Calculated properties

Ag / GGA-PBE / C44: 41.56 GPa / Poisson's ratio (Voigt–Reuss–Hill average): 0.363 / v_L (polycrystal): 3.564 km s⁻¹ / polycrystalline shear wave velocity: 1.655 km s⁻¹ / Debye temperature from elastic constants: 212.4 K; vs measured: C44 46 GPa (single crystal, 300 K), Poisson's ratio 0.366 (300 K), longitudinal speed of sound 3.65 km/s (polycrystal, 295 K), transverse speed of sound 1690 m/s (fcc), Debye temperature 225 K (fcc)